PBE gives Ba2CuTeO6 (C2/m) (remark: it relaxed far from the starting structure; without LO-TO splitting) a top zone-centre optical mode of 630 1/cm.
r2SCAN gives tetragonal Cu2CoSnS4 (copper cobalt tin sulfide) (I-42m, No. 121) (remark: without LO-TO splitting) a top zone-centre optical mode of 343 1/cm.
rev-vdW-DF2 gives trigonal RbFeMo2O8 (rubidium iron molybdate) (P-3m1, No. 164) (remark: without LO-TO splitting) a top zone-centre optical mode of 932 1/cm.
When SrSe (Fm-3m) is measured, the zone-centre TO phonon is 141 cm⁻¹. OFR2 gives rock-salt strontium selenide (remark: without LO-TO splitting) a top zone-centre optical mode of 139 1/cm.
Experiment gives AlAs (F-43m) a highest zone-centre phonon of 363 cm⁻¹ (zinc blende, Raman). rVV10 predicts that AlAs (aluminum arsenide) (remark: without LO-TO splitting) has a top zone-centre optical mode of 341 1/cm.
HSE06+D3 gives orthorhombic Cs2SO4 (cesium sulfate) (Pnma, No. 62) (remark: without LO-TO splitting) a top zone-centre optical mode of 1170 1/cm.
When SbSeI (Pnma) is measured, the highest zone-centre phonon is 207 cm⁻¹ (film, Raman). BLYP gives SbSeI (Pnma) (remark: it relaxed far from the starting structure; without LO-TO splitting) a top zone-centre optical mode of 213 1/cm.
In experiments on NiTiO3 (R-3), the highest zone-centre phonon is 705 cm⁻¹ (powder, Raman spectroscopy). vdW-DF2 gives ilmenite nickel titanate (remark: without LO-TO splitting) a top zone-centre optical mode of 638 1/cm.
rev-vdW-DF2 gives Cr2O3 (R-3c) (remark: without LO-TO splitting) a top zone-centre optical mode of 632 1/cm.
PET-MAD, harmonic, on a structure that the potential relaxed and DFT didn't predicts that gurimite (barium orthovanadate) (remark: without LO-TO splitting) has a top zone-centre optical mode of 848 1/cm.
BLYP predicts that monoclinic KLuW2O8 (potassium lutetium tungstate) (C2/c, No. 15) (remark: without LO-TO splitting) has a top zone-centre optical mode of 891 1/cm.
HSEsol gives V2GeC (P63/mmc) (remark: without LO-TO splitting) a top zone-centre optical mode of 691 1/cm.
optB88-vdW predicts that rhombohedral CrO6Sc3 (R-3, No. 148) (remark: without LO-TO splitting) has a top zone-centre optical mode of 675 1/cm.
Experimentally, CaSe (Fm-3m) has a highest zone-centre phonon of 168 cm⁻¹ (single crystal, infrared reflection). PBE0 predicts that rock-salt calcium selenide (Fm-3m, No. 225) (remark: without LO-TO splitting) has a top zone-centre optical mode of 177 1/cm.
Experimentally, MnO (Fm-3m) has a highest zone-centre phonon of 292 cm⁻¹ (antiferromagnetic, rhombohedrally distorted rocksalt, single crystal, 5 K, far-infrared reflectivity). vdW-DF3-opt2 predicts that rock-salt manganese(II) oxide (Fm-3m, No. 225) (remark: without LO-TO splitting) has a top zone-centre optical mode of 279 1/cm.
In experiments on PtS2 (P-3m1), the highest zone-centre phonon is 343 cm⁻¹ (film, Raman). rVV10 gives 1T-platinum disulfide (remark: without LO-TO splitting) a top zone-centre optical mode of 319 1/cm.
Experimentally, NiWO4 (P2/c) has a highest zone-centre phonon of 891 cm⁻¹ (wolframite, monoclinic, powder, Raman). r2SCANh gives monoclinic NiWO4 (nickel tungstate) (P2/c, No. 13) (remark: without LO-TO splitting) a top zone-centre optical mode of 906 1/cm.
revPBE gives monoclinic potassium hexafluoroyttrate (remark: without LO-TO splitting) a top zone-centre optical mode of 428 1/cm.
In experiments on CoO (Fm-3m), the highest zone-centre phonon is 336 cm⁻¹ (at room temperature, by infrared reflectivity, on a single crystal). PBE0 gives rock-salt cobalt(II) oxide (Fm-3m, No. 225) (remark: without LO-TO splitting) a top zone-centre optical mode of 345 1/cm.
Experiment gives KBr (Fm-3m) a highest zone-centre phonon of 115 cm⁻¹ (film, far-infrared transmission). PBEsol predicts that rock-salt KBr (Fm-3m) (remark: without LO-TO splitting) has a top zone-centre optical mode of 112 1/cm.
r2SCAN-L gives 1T-titanium diselenide (remark: without LO-TO splitting) a top zone-centre optical mode of 292 1/cm.
When ZrO2 (monoclinic, P21/c) is measured, the highest zone-centre phonon is 753 cm⁻¹ (powder, Raman spectroscopy). PBEsol predicts that cubic ZrO2 (Fm-3m) (remark: without LO-TO splitting) has a top zone-centre optical mode of 566 1/cm.
Experimentally, Sb2Se3 (Pnma) has a highest zone-centre phonon of 213.3 cm⁻¹ (orthorhombic Pbnm, single crystal, Raman spectroscopy). optB88-vdW gives orthorhombic Sb2Se3 (Pnma) (remark: without LO-TO splitting) a top zone-centre optical mode of 211 1/cm.
When MgF2 (P42/mnm) is measured, the highest zone-centre phonon is 515 cm⁻¹ (polarized Raman scattering at room temperature). BEEF-vdW predicts that sellaite (magnesium fluoride) (remark: without LO-TO splitting) has a top zone-centre optical mode of 487 1/cm.